First-principles data

We ran DFT (r2SCAN) on S12Zr7 (space group P-1) and found that its elastic stiffness constant C44 is 29.7 GPa, its elastic stiffness constant C55 is 25.9 GPa, its elastic stiffness constant C66 is 50.7 GPa, its elastic stiffness constant C14 is -2.1 GPa, its elastic stiffness constant C15 is -0.3 GPa and its elastic stiffness constant C16 is 0.8 GPa.
We ran DFT (r2SCAN) on TiNiIr2 (space group P4/mmm) and found that its elastic stiffness constant C11 is 451 GPa, its elastic stiffness constant C12 is 186 GPa, its elastic stiffness constant C13 is 217 GPa, its elastic stiffness constant C33 is 391 GPa, its elastic stiffness constant C44 is 192 GPa and its elastic stiffness constant C66 is 205 GPa.
When silver gallium ditelluride (space group R3m) is calculated with r²SCAN+rVV10, the elastic stiffness constant C11 is 60.5 GPa, the elastic stiffness constant C12 is 44.6 GPa, the elastic stiffness constant C13 is 33.3 GPa, the elastic stiffness constant C33 is 73.4 GPa, the elastic stiffness constant C44 is 12.7 GPa and the elastic stiffness constant C14 is -4.0 GPa.
We ran DFT (r2SCAN) on LaRhSi (space group P213) and found that its elastic stiffness constant C11 is 122 GPa, its elastic stiffness constant C12 is 98.3 GPa and its elastic stiffness constant C44 is 26.6 GPa.
We ran r²SCAN+U+rVV10 on Br8Mg3Mn (space group R-3m) and found that its elastic stiffness constant C11 is 62.9 GPa, its elastic stiffness constant C12 is 17.7 GPa, its elastic stiffness constant C13 is 7.7 GPa, its elastic stiffness constant C33 is 24.8 GPa, its elastic stiffness constant C44 is 5.7 GPa and its elastic stiffness constant C14 is 1.6 GPa.
We ran DFT (r2SCAN) on AuPd5Sr8 (space group I-4) and found that its elastic stiffness constant C16 is 0.5 GPa.
When rock-salt NaCl is calculated with DFT (r2SCAN), the elastic stiffness constant C11 is 59.3 GPa, the elastic stiffness constant C12 is 11.6 GPa and the elastic stiffness constant C44 is 13.7 GPa. Experiment gives it a C11 of 48.7 GPa (single crystal, 300 K), a C12 of 12.8 GPa (cubic, single crystal, 298 K, adiabatic) and a C44 of 12.6 GPa (single crystal, 298 K, adiabatic).
When B2Ge2O8Sr (space group Pnma) is calculated with DFT (r2SCAN), the elastic stiffness constant C11 is 115 GPa, the elastic stiffness constant C12 is 81.0 GPa, the elastic stiffness constant C13 is 47.3 GPa, the elastic stiffness constant C22 is 205 GPa, the elastic stiffness constant C23 is 57.1 GPa and the elastic stiffness constant C33 is 197 GPa.
When Hf6O (space group R-3) is calculated with DFT (r2SCAN), the elastic stiffness constant C11 is 229 GPa, the elastic stiffness constant C12 is 97.9 GPa, the elastic stiffness constant C13 is 73.3 GPa, the elastic stiffness constant C33 is 266 GPa, the elastic stiffness constant C44 is 84.7 GPa and the elastic stiffness constant C14 is -1.8 GPa.
We ran r²SCAN+rVV10 on ScPSe2S2 (space group P-1) and found that its elastic stiffness constant C45 is 1.3 GPa, its elastic stiffness constant C46 is -0.5 GPa and its elastic stiffness constant C56 is 1.8 GPa.
When In2LaRh4Y (space group P-6m2) is calculated with DFT (r2SCAN), the elastic stiffness constant C11 is 171 GPa, the elastic stiffness constant C12 is 95.4 GPa, the elastic stiffness constant C13 is 85.1 GPa, the elastic stiffness constant C33 is 134 GPa and the elastic stiffness constant C44 is 29.6 GPa.
When Sc6Sb5Te (space group C2/m) is calculated with r²SCAN+rVV10, the elastic stiffness constant C46 is 19.4 GPa.
We ran DFT (r2SCAN) on BCu2GaS4 (space group I-4) and found that its elastic stiffness constant C11 is 145 GPa, its elastic stiffness constant C12 is 75.2 GPa, its elastic stiffness constant C13 is 81.2 GPa, its elastic stiffness constant C33 is 148 GPa, its elastic stiffness constant C44 is 65.8 GPa and its elastic stiffness constant C66 is 67.0 GPa.
When B7Ca9F2Li5O21 (space group P1) is calculated with DFT (r2SCAN), the elastic stiffness constant C11 is 131 GPa, the elastic stiffness constant C12 is 62.4 GPa, the elastic stiffness constant C13 is 61.6 GPa, the elastic stiffness constant C22 is 168 GPa, the elastic stiffness constant C23 is 56.2 GPa and the elastic stiffness constant C33 is 154 GPa.
We ran DFT (r2SCAN) on AgCdCr4Se8 (space group F-43m) and found that its elastic stiffness constant C11 is 91.8 GPa, its elastic stiffness constant C12 is 61.5 GPa and its elastic stiffness constant C44 is 20.8 GPa.
When As2LaRh5 (space group Immm) is calculated with DFT (r2SCAN), the elastic stiffness constant C11 is 237 GPa, the elastic stiffness constant C12 is 117 GPa, the elastic stiffness constant C13 is 127 GPa, the elastic stiffness constant C22 is 347 GPa, the elastic stiffness constant C23 is 140 GPa and the elastic stiffness constant C33 is 264 GPa.
When BNbRu (space group Pmma) is calculated with DFT (r2SCAN), the elastic stiffness constant C11 is 497 GPa, the elastic stiffness constant C12 is 233 GPa, the elastic stiffness constant C13 is 145 GPa, the elastic stiffness constant C22 is 350 GPa, the elastic stiffness constant C23 is 252 GPa and the elastic stiffness constant C33 is 497 GPa.
When CuInPt2 (space group I4/mmm) is calculated with DFT (r2SCAN), the elastic stiffness constant C11 is 245 GPa, the elastic stiffness constant C12 is 160 GPa, the elastic stiffness constant C13 is 165 GPa, the elastic stiffness constant C33 is 245 GPa, the elastic stiffness constant C44 is 71.4 GPa and the elastic stiffness constant C66 is 92.2 GPa.
We ran DFT (r2SCAN) on CaHfIn2O6 (space group R3) and found that its elastic stiffness constant C11 is 271 GPa, its elastic stiffness constant C12 is 143 GPa, its elastic stiffness constant C13 is 104 GPa, its elastic stiffness constant C33 is 210 GPa, its elastic stiffness constant C44 is 62.1 GPa and its elastic stiffness constant C14 is 7.8 GPa.
We ran DFT (r2SCAN) on YAs3O9 (space group Cc) and found that its elastic stiffness constant C46 is 2.7 GPa.
When thallous chlorate (space group R3m) is calculated with DFT (r2SCAN), the elastic stiffness constant C11 is 45.0 GPa, the elastic stiffness constant C12 is 19.9 GPa, the elastic stiffness constant C13 is 18.0 GPa, the elastic stiffness constant C33 is 23.4 GPa, the elastic stiffness constant C44 is 12.1 GPa and the elastic stiffness constant C14 is -1.0 GPa.
We ran DFT (r2SCAN) on BCu2Mg2Pt4 (space group I4/mmm) and found that its elastic stiffness constant C11 is 320 GPa, its elastic stiffness constant C12 is 118 GPa, its elastic stiffness constant C13 is 121 GPa, its elastic stiffness constant C33 is 226 GPa, its elastic stiffness constant C44 is 28.5 GPa and its elastic stiffness constant C66 is 54.8 GPa.
We ran DFT (r2SCAN) on MoV (space group Pm-3m) and found that its elastic stiffness constant C11 is 401 GPa, its elastic stiffness constant C12 is 157 GPa and its elastic stiffness constant C44 is 42.5 GPa.
We ran r²SCAN+rVV10 on Ca[B(OH)4]2·2H2O (space group P2/c) and found that its elastic stiffness constant C11 is 66.8 GPa, its elastic stiffness constant C12 is 20.5 GPa, its elastic stiffness constant C13 is 16.6 GPa, its elastic stiffness constant C22 is 76.1 GPa, its elastic stiffness constant C23 is 33.3 GPa and its elastic stiffness constant C33 is 76.5 GPa.
We ran DFT (r2SCAN) on Cs5Hg19 (space group I4/m) and found that its elastic stiffness constant C16 is -0.4 GPa.
When V2W3Mo (space group C2/m) is calculated with DFT (r2SCAN), the elastic stiffness constant C11 is 456 GPa, the elastic stiffness constant C12 is 171 GPa, the elastic stiffness constant C13 is 182 GPa, the elastic stiffness constant C22 is 463 GPa, the elastic stiffness constant C23 is 172 GPa and the elastic stiffness constant C33 is 452 GPa.
When AsCaMgSbSr (space group Cmc2_1) is calculated with r²SCAN+rVV10, the elastic stiffness constant C11 is 88.2 GPa, the elastic stiffness constant C12 is 24.4 GPa, the elastic stiffness constant C13 is 31.3 GPa, the elastic stiffness constant C22 is 67.9 GPa, the elastic stiffness constant C23 is 24.1 GPa and the elastic stiffness constant C33 is 72.0 GPa.
When C9H10O4 (space group P-1) is calculated with r²SCAN+rVV10, the elastic stiffness constant C11 is 40.2 GPa, the elastic stiffness constant C12 is 11.0 GPa, the elastic stiffness constant C13 is 14.2 GPa, the elastic stiffness constant C22 is 22.2 GPa, the elastic stiffness constant C23 is 10.5 GPa and the elastic stiffness constant C33 is 20.9 GPa.
When Mn4TaW (space group P-3m1) is calculated with DFT (r2SCAN), the elastic stiffness constant C11 is 270 GPa, the elastic stiffness constant C12 is 20.6 GPa, the elastic stiffness constant C13 is 63.4 GPa, the elastic stiffness constant C33 is 320 GPa, the elastic stiffness constant C44 is 105 GPa and the elastic stiffness constant C14 is 2.0 GPa.
When calcium metagermanate wollastonite (space group P-1) is calculated with DFT (r2SCAN), the elastic stiffness constant C45 is 0.0 GPa, the elastic stiffness constant C46 is 3.1 GPa and the elastic stiffness constant C56 is 1.0 GPa.
When Ca5Cu2O12Rh2 (space group P1) is calculated with DFT (r2SCAN), the elastic stiffness constant C45 is 9.3 GPa, the elastic stiffness constant C46 is 8.0 GPa and the elastic stiffness constant C56 is 15.2 GPa.
We ran DFT (r2SCAN) on Sc2Zn3Ga (space group Pmm2) and found that its elastic stiffness constant C11 is 121 GPa, its elastic stiffness constant C12 is 52.1 GPa, its elastic stiffness constant C13 is 50.8 GPa, its elastic stiffness constant C22 is 199 GPa, its elastic stiffness constant C23 is 45.2 GPa and its elastic stiffness constant C33 is 200 GPa.